First-principles data

* β′-AgCd: DFT-r2SCAN net magnetization 0.0 μ_B/atom
* Ba2PdTeO6 in No. 87: DFT-r2SCAN net magnetization 0.0 μ_B/atom
* CsHfTe3 in P63/mmc: DFT-r2SCAN formation energy -1.0 eV atom⁻¹
* V2WRuP4 in P21: DFT-r2SCAN largest site-resolved magnetic moment 1.04 μB, net magnetization 0.00 T, magnitude of the spin polarization at the Fermi level 0.0 %, lowest energy among non-FM spin configurations, referenced to FM -6 meV per magnetic atom
* Cs2AgCrBr6 in No. 225: r2SCAN+U average volume per atom 31 Å³/atom
* MnCoP in No. 62: DFT-r2SCAN largest site-resolved magnetic moment 3.14 μB, magnitude of the spin polarization at the Fermi level 48 %
* Cs2AgHgCl6 in I4/mmm: r2SCAN+rVV10 current spin polarization along the optimal direction 0.0 %, maximum altermagnetic splitting ΔE_max 0.00 eV, average altermagnetic spin splitting 0.000 eV
* ThNCl in No. 129, element: Th: PBEsol, harmonic lowest Γ-point optical phonon frequency (PBEsol, negative if imaginary) 96 cm⁻¹, highest zone-centre vibrational frequency in PBEsol neglecting LO–TO splitting 566 cm⁻¹, min ωph(q) over cell-doubling q (PBEsol, < 0 if imaginary) 30 cm⁻¹, largest imaginary phonon frequency from PBEsol (shown as negative, 0 if none) 0 cm⁻¹, maximum phonon frequency (PBEsol) 667 cm⁻¹, average phonon wavenumber in GGA-PBEsol 254 cm⁻¹
* Ba2Fe2Al2H13 in No. 1: DFT-r2SCAN average volume per atom 10 Å³/atom
* NaBaVO4 in No. 2: r2SCAN+U average volume per atom 15 Å³/atom
* Ca2OsH6 in No. 225: DFT-r2SCAN bulk elastic modulus 63 GPa
* La2SeS2 in No. 62: DFT-r2SCAN net magnetization 0.0 μ_B/atom
* Zn2Al in No. 164: DFT-r2SCAN calculated band gap 0.0 eV
* Cs2O in No. 62: r2SCAN+rVV10 average volume per atom 32 Å³/atom; vs expt.: Cs2O (R-3m): volume 33.10 Å³/atom (diffraction)
* LuAgF4 in No. 125: DFT-r2SCAN net magnetization 0.0 μ_B/atom
* Cs2ScTaTe6 in No. 225: DFT-r2SCAN bulk elastic modulus 40 GPa